Q: What does GGA-PBEsol give for Na3Ag2 in P4/mmm, No. 123 (at a pressure of 2 GPa)?
A: The change in volume is -8.951 %.

Q: What does LDA give for SbBAs2 in P3m1, No. 156?
A: The density of states within about 0.4 eV of the Fermi level is 0.289 states/eV per atom.

Task: estimate the Stillinger-Weber (force field) result for zinc-blende ZnS in F-43m (+1.5% shear strain between [001] and [110]) (remark: without LO-TO splitting).
Answer: highest zone-center phonon 474 cm-1
When unstrained ZnS (F-43m) is measured, the highest zone-centre phonon is 277 cm⁻¹ (Raman scattering at room temperature).

Task: estimate the MACE-MPA-0+D3(BJ) (machine-learned potential) result for ordered In0.75Ga0.25Se in P3m1, No. 156 (ε_biax = +0.5% in the (11-20) plane).
Answer: volume 29.2 Å³/atom

Task: estimate the LDA result for ordered Sn1.5Si1.5C in P3m1, No. 156.
Answer: density 4.586 g/cm³, mean distance to the nearest neighbour 2.265 Å, lattice constant a 3.911 Å, lattice constant c 12.69 Å and mean distance from the Sn site to its first shell of neighbours 2.384 Å

Task: estimate the GGA-PBEsol result for GeSi2 in Imma, No. 74 (at a pressure of 3 GPa).
Answer: lowest optical phonon at the zone centre (negative if imaginary) 92.78 cm⁻¹

Task: estimate the LDA result for Sc2InN3 in Immm, No. 71.
Answer: lowest optical phonon at the zone centre (negative if imaginary) 140.7 cm⁻¹

Q: What does GGA-PBEsol give for ordered Sn0.25Ge0.625Si0.125 in Aem2, No. 39?
A: The density is 5.190 g/cm³, the mean distance to the nearest neighbour is 2.481 Å, the lattice constant a is 8.316 Å, the lattice constant b is 8.279 Å and the lattice constant c is 11.69 Å.

Q: What does GGA-PBEsol give for Zn3Sb2 in Pn-3m, No. 224 (remark: doubtful)?
A: The density of states within about 0.2 eV of the Fermi level is 0.210 states/eV per atom.

Q: What does LDA give for MgSnGe2Sb4 in Cm, No. 8 (under uniaxial strain of +1.5% in the [010] direction)?
A: The volume is 25.3 Å³/atom.

Q: What does PET-OMat-S (machine-learned potential) give for TiNbCu4Al2 in Pmm2?
A: The bulk modulus is 126 GPa.

Q: What does GGA-PBE give for Ba3SnTi2O9 in P4/mmm, No. 123 (under uniaxial strain of -1.6% in the [001] direction)?
A: The energy relative to the unstrained cell is 2.650 meV/atom and the uniaxial stress, positive in tension is -3.806 GPa.

Q: What does GGA-PBE give for NbSiC2 in P3m1, No. 156 (ε_biax = +1.2% in the (11-20) plane)?
A: The computed band gap is 0.00 eV.

Task: estimate the PBE+U result for GdCuPt6O8 in Pm-3, No. 200.
Answer: largest spin moment on one atom 6.840 μB

Q: What does GGA-PBE give for MgZnO2 in P-4m2 (+1.5% biaxial strain in the (001) plane)?
A: The volume is 12.3 Å³/atom.

Task: estimate the GGA-PBEsol result for GeSi3O8 in Immm (at 4 GPa) (remark: without LO-TO splitting).
Answer: highest zone-center phonon 922 cm-1

Q: What does PET-MAD-S 1.6+D3(BJ) (machine-learned potential) give for ZrPtSe4 in P2/c, No. 13 (remark: without LO-TO splitting)?
A: The highest zone-center phonon is 245 cm-1.

Task: estimate the GGA-PBEsol result for NaAgLi2H8N4 in C2, No. 5 (under uniaxial strain of +2.4% in the [001] direction).
Answer: electron effective mass 0.56 m_e

Q: What does LDA give for Cs5RbI6 in P-3m1, No. 164?
A: The electron effective mass is 0.32 m_e.

Task: estimate the GGA-PBEsol result for ordered Sn0.5Ge1.5SiN4 in Pm, No. 6.
Answer: hole mass (harmonic mean over directions) 1.399 m_e

Task: estimate the LDA result for Cs2CuBiF6 in Fm-3m, No. 225.
Answer: volume 17.0 Å³/atom

Q: What does GGA-PBEsol give for Te3SeO12 in P4/m, No. 83 (at a pressure of 5 GPa)?
A: The change in volume is -3.213 %.

Q: What does r²SCAN give for MgZn2-type ZrOs2 (at a pressure of 1.5 GPa)?
A: The volume is 16.7 Å³/atom.
In experiments on ZrOs2 (P63/mmc) at ambient pressure, the volume is 16.57 Å³/atom (diffraction).

Task: estimate the GGA-PBEsol result for ordered NiGe0.5Si0.5 in Pmc21, No. 26 (under uniaxial strain of -1.2% in the [100] direction).
Answer: density of states at the Fermi level 0.296 states/eV per atom, energy relative to the unstrained cell 0.665 meV/atom and uniaxial stress, positive in tension -0.981 GPa

Task: estimate the revPBE result for SrLa2Cu2O6 in I4/mmm, No. 139 (under uniaxial strain of -3% in the [100] direction).
Answer: density of states within about 0.4 eV of the Fermi level 0.160 states/eV per atom

Q: What does r²SCAN give for InS in I4/mcm, No. 140 (under uniaxial strain of +0.75% in the [110] direction)?
A: The mean transverse strain is -0.200 %.

Q: What does GGA-PBEsol give for TaWRu2 in Pmmm, No. 47?
A: The bulk modulus is 297 GPa.

Task: estimate the GGA-PBE result for ordered Al0.5In1.5O3 in Pm, No. 6.
Answer: electron effective mass 0.16 m_e

Q: What does r²SCAN give for Y2Al3BN6 in P3m1, No. 156?
A: The electron effective mass is 0.25 m_e.

Task: estimate the LAK result for LiV2O5 in Pmmn, No. 59 (remark: doubtful: it includes the strain energy of another functional's geometry).
Answer: formation energy -2.60 eV/atom

Task: estimate the PBE+D3 result for gray antimony (Sb) (ε_biax = +2.4% in the (0001) plane) (remark: doubtful: the k-mesh, or the interpolation on it, may be too coarse).
Answer: density of states within about 0.2 eV of the Fermi level 0.065 states/eV per atom

Task: estimate the LDA result for ordered Sn0.5Ge0.25Si0.25Te2 in P-42m, No. 111.
Answer: density 6.126 g/cm³, mean distance to the nearest neighbour 2.672 Å, lattice constant a 6.694 Å, lattice constant c 8.221 Å and mean distance from the Te site to its first shell of neighbours 2.944 Å